Compound	Space group	Case	Theory	Remark	Result	expt.
SbTiNbO6	P-1	-1% biaxial strain in the (001) plane	GGA-PBEsol	-	calculated band gap 2.31 eV	-
GeSi2O6	C222, orthorhombic	biaxially strained by -2% in the (100) plane	PET-OMat-S (machine-learned potential)	-	volume 14.6 Å³ per atom	-
FeSi-type RuSi	-	-	r²SCAN	-	shear modulus (Hill average) 112.4 GPa; Young's modulus (Hill average) 288.5 GPa; elastic constant C11 321.8 GPa; elastic constant C12 172.8 GPa; elastic constant C44 148.0 GPa	-
LiGaS2	P-3m1	+3% biaxial strain in the (0001) plane	GGA-PBE	-	volume 17.7 Å³ per atom	unstrained LiGaS2 (Pna21): volume = 20.01 Å³/atom (diffraction)
MnFePt3Ni3	P4mm, tetragonal	-	GGA-PBEsol	-	energy of formation -0.16 eV per atom	-
hexagonal diamond Si	P63/mmc, hexagonal	biaxially strained by -1% in the (10-10) plane	DFT-LDA	-	energy relative to the unstrained cell 2.798 meV/atom; mean in-plane stress, positive in tension -2.317 GPa	-
galena (PbS)	-	-	GGA-PBEsol	-	shear modulus (Hill average) 33.26 GPa; Young's modulus (Hill average) 84.33 GPa; elastic constant C11 150.1 GPa; elastic constant C12 15.75 GPa; elastic constant C44 19.91 GPa; Poisson's ratio (Hill average) 0.268	shear modulus = 33 GPa (cubic, polycrystal, 293 K, isotropic average from single-crystal data), Young's modulus = 68.95 GPa (polycrystal, resonant ultrasound spectroscopy), C11 = 126 GPa (cubic, single crystal, 298 K), C12 = 28.9 GPa (galena, 298 K), C44 = 25 GPa (single crystal), Poisson's ratio = 0.28 (galena, isotropic mean value for mineral)
ordered Ga0.75Al0.25As0.5Sb0.5	R3m, rhombohedral	biaxially strained by +2.25% in the (0001) plane	MACE-MPA-0 (machine-learned potential)	-	energy relative to the unstrained cell 8.971 meV/atom; mean in-plane stress, positive in tension 2.298 GPa	-
Ge3HfSn2S9	Cmmm	-	r²SCAN	-	volume 25.2 Å³ per atom	-
3R-MoTe2	-	-	GLLB-SC	-	mean electron mass 0.55 electron masses	-
alpha-Ga2O3	-	-	DFT-LDA	-	calculated band gap 2.77 eV	band gap = 5.1 eV (α, corundum)
2H-WSe2	-	P = 1 GPa	PBE+D3(BJ)	without LO-TO splitting	top optical phonon 308 cm⁻¹	WSe2 (P63/mmc) at ambient pressure: highest zone-centre phonon = 310 cm⁻¹ (resonant Raman scattering)
Bi2Te3-type In2Te3	-	biaxially strained by -1.2% in the (0001) plane	r2SCAN+D3(BJ)	-	density of states within about 0.2 eV of the Fermi level 0.225 states/eV per atom	-
ordered LiHgSnSb1.5As0.5	Fmm2, orthorhombic	-	SevenNet-l3i5 (machine-learned potential)	-	energy of formation -0.13 eV per atom	-
LaScO3	P2/m, monoclinic	-	WC	-	hole mass (harmonic mean over directions) 1.572 m_e	-
Ge2SiN4	R3m, rhombohedral	biaxially strained by +1.5% in the (0001) plane, cell otherwise fixed	GGA-PBE	-	mean electron mass 0.40 electron masses	-